Formula	Symmetry	Functional	Result	experimental value
MgPd2Al	Fm-3m	GGA-PBEsol	ν (Hill average) 0.360; speed of sound (longitudinal, polycrystalline) 5.117 km s⁻¹; polycrystalline transverse sound velocity 2.392 km s⁻¹; elastic Debye temperature θ$_{D}$ 327.6 K	-
NbMo3	Immm	GGA-PBEsol	ν (Hill average) 0.310; speed of sound (longitudinal, polycrystalline) 6.359 km s⁻¹; polycrystalline transverse sound velocity 3.338 km s⁻¹; elastic Debye temperature θ$_{D}$ 442.9 K	-
LuCu4In	F-43m	BEEF-vdW	ν (Hill average) 0.269; speed of sound (longitudinal, polycrystalline) 4.185 km s⁻¹; polycrystalline transverse sound velocity 2.354 km s⁻¹; elastic Debye temperature θ$_{D}$ 310.3 K	Debye temperature = 305 K (calorimetric, relaxation calorimetry)
FeTi	#166	PET-OMAD-S (machine-learned potential)	ν (Hill average) 0.294; speed of sound (longitudinal, polycrystalline) 6.618 km s⁻¹; polycrystalline transverse sound velocity 3.576 km s⁻¹; elastic Debye temperature θ$_{D}$ 513.3 K	FeTi (CsCl type, Pm-3m): Debye temperature = 529 K (Mossbauer lattice temperature from 78-295 K slope, bare Fe atom mass assumed, 57Fe Mossbauer recoil-free fraction)
PtAu2Cu	Cmmm	GGA-PBEsol	ν (Hill average) 0.391; speed of sound (longitudinal, polycrystalline) 3.834 km s⁻¹; polycrystalline transverse sound velocity 1.624 km s⁻¹; elastic Debye temperature θ$_{D}$ 220.5 K	-
MgGaBi	F-43m	LDA	ν (Hill average) 0.395	-
Nb$_{3}$Ni	#223	HISS	ν (Hill average) 0.302; speed of sound (longitudinal, polycrystalline) 6.149 km s⁻¹; polycrystalline transverse sound velocity 3.272 km s⁻¹; elastic Debye temperature θ$_{D}$ 431.2 K	-
W$_{2}$CuRh	#25	GGA-PBEsol	ν (Hill average) 0.368; speed of sound (longitudinal, polycrystalline) 5.003 km s⁻¹; polycrystalline transverse sound velocity 2.288 km s⁻¹; elastic Debye temperature θ$_{D}$ 318.4 K	-
CsBaIrH$_{6}$	#216	GGA-PBEsol	ν (Hill average) 0.366; speed of sound (longitudinal, polycrystalline) 2.790 km s⁻¹; polycrystalline transverse sound velocity 1.284 km s⁻¹; elastic Debye temperature θ$_{D}$ 172.0 K	-
MgZnIn$_{4}$O$_{8}$	#216	GGA-PBEsol	ν (Hill average) 0.320; speed of sound (longitudinal, polycrystalline) 5.969 km s⁻¹; polycrystalline transverse sound velocity 3.073 km s⁻¹; elastic Debye temperature θ$_{D}$ 438.6 K	-
Nb$_{3}$Pd	#223	HSE06	ν (Hill average) 0.317; speed of sound (longitudinal, polycrystalline) 5.824 km s⁻¹; polycrystalline transverse sound velocity 3.017 km s⁻¹; elastic Debye temperature θ$_{D}$ 389.9 K	-
Sc6Al2CO	Fm-3m	HSE06	ν (Hill average) 0.181; speed of sound (longitudinal, polycrystalline) 8.172 km s⁻¹; polycrystalline transverse sound velocity 5.101 km s⁻¹; elastic Debye temperature θ$_{D}$ 645.9 K	-
WMoIrRu	Pmmm	GGA-PBEsol	ν (Hill average) 0.285; speed of sound (longitudinal, polycrystalline) 5.842 km s⁻¹; polycrystalline transverse sound velocity 3.203 km s⁻¹; elastic Debye temperature θ$_{D}$ 435.7 K	-
Cs$_{3}$OI	#221	LDA	ν (Hill average) 0.266; speed of sound (longitudinal, polycrystalline) 2.734 km s⁻¹; polycrystalline transverse sound velocity 1.543 km s⁻¹; elastic Debye temperature θ$_{D}$ 152.7 K	-
Mo3Ni	Pm-3n	HISS	ν (Hill average) 0.322; speed of sound (longitudinal, polycrystalline) 6.599 km s⁻¹; polycrystalline transverse sound velocity 3.380 km s⁻¹; elastic Debye temperature θ$_{D}$ 467.9 K	-
ZrAuGa	#216	GGA-PBEsol	ν (Hill average) 0.323; speed of sound (longitudinal, polycrystalline) 4.510 km s⁻¹; polycrystalline transverse sound velocity 2.305 km s⁻¹; elastic Debye temperature θ$_{D}$ 282.7 K	-